First-principles data

| Crystal | Space group | System | Method | Remark | Result | expt. |
|---|---|---|---|---|---|---|
| CdSSeZn | P3m1 | biaxially strained by +1% in the (0001) plane | DFT (PBEsol) | - | energy relative to the unstrained cell 1.506 meV/atom; mean in-plane stress, positive in tension 1.010 GPa | - |
| TaAsO5 | Pnma | - | HSE06@PBE | - | calculated smallest direct gap 4.925 eV | - |
| Ba$_2$O$_6$TiZr | P4/mmm | +3% strain applied along the [110] axis | PET-OMat-S+D3(BJ) (machine-learned potential) | - | volume 14.2 Å³/atom | - |
| C$_2$Ge$_3$Si | P3m1 | - | GFN1-xTB (tight binding) | - | lowest optical phonon at the zone centre (negative if imaginary) 52.69 cm⁻¹ | - |
| CdZn | P$\bar{6}$m2 | - | PET-OMAD-S (machine-learned potential) | doubtful: it relaxed to a cell whose proportions differ from the given one's by over 8% | volume 17.7 Å³/atom | - |
| N$_2$NbTa | C2 | - | DFT (PBE) | - | density of states within about 0.4 eV of the Fermi level 0.130 states/eV per atom | - |
| BeS$_2$Zn | P3m1 | - | DFT (PBE) | without LO-TO splitting | top optical phonon 550 cm-1 | - |
| Ba3V2IrO9 | P63/mmc | - | PBE+U | - | largest spin moment on one atom 0.960 μB | - |
| Ge$_3$Si$_5$ | Cmm2 | +1.6% [010] uniaxial strain, lateral dimensions fixed | DFT-LDA | - | calculated band gap 0.41 eV | - |
| calcite-type scandium borate | R$\bar{3}$c | - | RPBE+U | - | calculated band gap 4.36 eV | - |
| wurtzite BeO | P63mc | - | DFT (PBEsol) | - | density 3.014 g/cm³; mean distance to the nearest neighbour 1.646 Å; lattice constant a 2.696 Å; lattice constant c 4.378 Å; mean distance from the O site to its 4 nearest neighbours 1.648 Å | density = 3000 kg/m³ (300 K), a = 2.698 Å |
| β-zinc pyrophosphate | C2/m | - | r2SCAN meta-GGA | - | volume 10.7 Å³/atom | Zn2P2O7 (C2/c): volume = 10.96 Å³/atom (diffraction) |
| Al$_2$LaO$_6$Sc | P3m1 | - | WC | - | energy of formation -3.02 eV/atom | - |
| Cd2ZnCl6 | P-3m1 | +4.5% uniaxial strain along [11-20], other dimensions held | r2SCAN+D3(BJ) | - | calculated band gap 4.15 eV | - |
| NiAs-type CrTe | P63/mmc | -3% biaxial strain in the (0001) plane | BLYP | - | volume 24.5 Å³/atom | unstrained CrTe (P63/mmc): volume = 21.31 Å³/atom (diffraction) |
| BrNi$_2$P | P$\bar{4}$m2 | - | PET-OMat-S (machine-learned potential) | - | bulk modulus 69 GPa | - |